Calculated properties

| compound | space group | system | experiment | theory | remark | result |
|---|---|---|---|---|---|---|
| Fe-Al compound Fe₄Al₃ | P1, no. 1 | - | - | r²SCAN | - | formation energy -0.18 eV/atom |
| Hf-Zn compound Hf₂Zn₃ | Cmcm, no. 63 | - | - | r²SCAN | - | volume 17.1 Å³/atom |
| LiCu₂PS₄ | I4̄2m, no. 121 | - | - | r²SCAN | - | volume 17.8 Å³/atom |
| Y₃CoO₆ (yttrium cobalt oxide) | Cmc2₁, no. 36 | (131) slab | - | r²SCAN | may be polar | surface energy 1.18 J/m2 |
| Rb₂KMg₃H₉ (rubidium potassium magnesium hydride) | P6₃/mmc, no. 194 | - | - | r²SCAN | - | shear modulus 28 GPa; Young's modulus 65 GPa |
| Cr₂B₃ (chromium boride) | Cmcm, no. 63 | - | - | r²SCAN | - | formation energy -0.37 eV/atom |
| Ag2InAlSe4 | I-4 | - | - | r²SCAN | - | volume 26.3 Å³/atom |
| Ti₃NbC₄ (titanium niobium carbide) | Cmmm, no. 65 | - | - | the RPA on formation and cohesion (on r2SCAN's orbitals) | from hcp Ti | formation energy by the RPA -0.88 eV per atom |
| Ba3(AsO4)2 | R-3m | - | volume = 15.63 Å³/atom (diffraction) | r2SCAN+rVV10 | - | volume 15.6 Å³/atom |
| AlSbSe₃ | Cmc2₁, no. 36 | (010) slab | - | r2SCAN+rVV10 | - | ionization energy 5.58 eV |
| SrAg₂MnV₂O₈ | C2/c, no. 15 | - | - | HSE | - | formation energy -2.07 eV/atom |
| Er-Mg-Ni compound ErMg₃Ni₈ | R3m, no. 160 | (022̄1) slab, no spin | - | r²SCAN | - | surface energy 1.91 J/m2 |
| Na3PaF8 | I4/mmm | - | - | r²SCAN | - | density 4.72 g/cm³; energy above competing phases -46 meV/atom; cohesive energy 5.00 eV/atom |
| Li₂BaGa₂Ge₂ (lithium barium gallium germanide) | R3̄m, no. 166 | (0001) slab | - | r²SCAN | - | work function 1.87 eV |
| Ba₄AlSbO₈ | Cmmm, no. 65 | - | - | r²SCAN | - | density 6.38 g/cm³; energy above competing phases -3 meV/atom; cohesive energy 5.42 eV/atom |
| SnV₂O₇ (tin vanadium oxide) | Pa3̄, no. 205 | - | - | r²SCAN | - | net magnetic moment 0.00 μB/atom |
| Ba₃SrSb₂O₉ | P1̄, no. 2 | - | - | diffusion Monte Carlo on cohesion (with LDA's fixed nodes, against r2SCAN) | - | correction by diffusion Monte Carlo to the cohesive energy 0.02 eV per atom |
| CaB₂C₆ | P6/mmm, no. 191 | - | - | r²SCAN | - | density 2.15 g/cm³; cohesive energy 6.90 eV/atom; states at Fermi level 0.038 per eV per atom |
| Cs₂NaSb (cesium sodium antimonide) | Cmcm, no. 63 | - | - | derived from AFQMC on cohesion (with the RPA's size correction) | - | correlation contribution to the cohesive energy 1.05 eV per atom |
| Ba(ClO3)2 | Fdd2 | - | - | r²SCAN | - | volume 17.0 Å³/atom |
| Li₄Ni₅O₁₀ (lithium nickel oxide) | P1̄, no. 2 | - | - | r²SCAN | - | net magnetic moment 0.00 μB/atom |
| Heusler Co₂TaGa | - | (211) slab | - | r²SCAN | - | surface energy 2.89 J/m2 |
| potassium germanide | P4̄3n, no. 218 | - | volume = 32.65 Å³/atom (296 K, diffraction) | r²SCAN | - | volume 32.5 Å³/atom |
| Ti₂PdC (titanium palladium carbide) | P6₃/mmc, no. 194 | - | - | PBEsol+DMFT at 600 K with a fixed double counting, paramagnetic | - | paramagnet's gap by DMFT 0.0 eV; mass enhancement by DMFT 1.11; electronic heat capacity coefficient γ by DMFT, per formula unit 9.4 mJ/(mol K²); instantaneous local moment by DMFT 1.556 μB; lasting local moment by DMFT 0.10 μB |